- 1T-PtS<sub>2</sub>, scheme: MBD-FI, parts: layers: HSE06+TS (on r2SCAN+rVV10's structures) interlayer binding energy at the HSE06+TS level 22.2 meV/Å²
- rhombohedral Li-Pd-In compound LiPd<sub>6</sub>In<sub>8</sub> in R-3, #148: r2SCAN, with independent particles Im(ñ) of the film at 365 nm 2.71, n<sub>film</sub>(365 nm) 1.51
- monoclinic barium lanthanum niobium oxide (Ba<sub>2</sub>LaNbO<sub>6</sub>) in C2/m, #12: DFT-r2SCAN G-modulus 44 GPa, modulus of elasticity 119 GPa
- rhombohedral potassium neodymium oxide (KNdO<sub>2</sub>) in R-3m, #166: Boltzmann equation in r2SCAN Wigner coherence term as a fraction of the total lattice thermal conductivity at 300 K (r2SCAN, Boltzmann transport) 2.53 %, ratio of κ<sub>L</sub> in the most conductive direction to that in the least conductive at 300 K (Boltzmann transport, r²SCAN) 2.51, r2SCAN BTE phonon thermal conductivity κ<sub>ph</sub> in the direction of poorest heat conduction at 300 K 3.26 W m-1 K-1, average frequency-normalised phonon linewidth at 300 K (Boltzmann transport, r2SCAN) 2.58 %, orientationally averaged κ<sub>lat</sub> at 300 K from r2SCAN 6.53 W m-1 K-1
- triclinic Cu3 H2 Mo2 O10 in P-1, #2: r2SCAN+U average volume per atom 12.2 Å^3/atom [expt.: volume 12.19 Å³/atom (296 K, diffraction)]
- tetragonal copper mercury aluminum sulfide (CuHg<sub>2</sub>AlS<sub>4</sub>) in I-4, #82, wavelength: 940, thickness: 600, diameter: 5, bias: 1.2, gap: HSE06, bands: hse06, shift: -0.11: HSE06, with r2SCAN's spin-orbit correction and a shift set by hand (remark: with an input set by hand) calculated bandgap of the photodiode absorber 1.24 eV
- orthorhombic bismuth tantalum oxide (BiTaO<sub>4</sub>) in Pnna, #52: DFT-r2SCAN average volume per atom 13.9 Å^3/atom [expt.: volume 13.72 Å³/atom (diffraction)]
- tetragonal B2 Co2 N3 Y3 (001) surface in I4/mmm, #139: DFT-r2SCAN surface formation energy 1.19 J m-2
- beta-NaMnO<sub>2</sub>: r2SCAN+U (remark: without scattering by spins) lattice thermal conductivity along the a axis at 300 K from the Boltzmann transport equation with r2SCAN+U 24.35 W m-1 K-1, r2SCAN+U phonon thermal conductivity in the b direction at 300 K from the Boltzmann transport equation 6.49 W m-1 K-1, κ<sub>L</sub> along c at 300 K (r2SCAN+U, phonon BTE) 6.28 W m-1 K-1, maximum directional κ<sub>L</sub> at 300 K from the r2SCAN+U phonon Boltzmann transport equation 24.35 W m-1 K-1, average lattice thermal conductivity of the isotopically pure crystal at 300 K (BTE, r2SCAN+U) 12.38 W m-1 K-1
- tetragonal magnesium cadmium zinc oxide (Mg<sub>2</sub>CdZnO<sub>4</sub>) in I-42m, #121: B3LYP average volume per atom 13.1 Å^3/atom
- MgZn2Se3 in Imm2: r2SCAN+rVV10 aa component of the lattice thermal conductivity tensor at 300 K (BTE with r2SCAN force constants) 14.82 W m-1 K-1, κ<sub>ph</sub>(300 K) parallel to b from the Peierls–Boltzmann equation at the r²SCAN level 12.91 W m-1 K-1, phonon thermal conductivity along the c axis at 300 K from r2SCAN Boltzmann transport calculations 12.81 W m-1 K-1, phonon MFP at 50% of cumulative κ<sub>L</sub> at 300 K from the Boltzmann transport equation with r2SCAN 165.9 nm, mean κ<sub>lat</sub> at 300 K with no phonon–isotope scattering (r2SCAN phonon BTE) 14.11 W m-1 K-1, τ<sub>4ph</sub>⁻¹/τ<sub>tot</sub>⁻¹ for heat-carrying modes (r2SCAN-BTE, T = 300 K) 14.6 % [expt.: MgZn2Se3 (alloy, P63mc): thermal conductivity 2.287 W/(m K) (295 K, photopyroelectric calorimetry)]
- orthorhombic Ca1 Ga1 N1 O1 in Pca2<sub>1</sub>, #29: DFT-HSE06 calculated bandgap energy 3.10 eV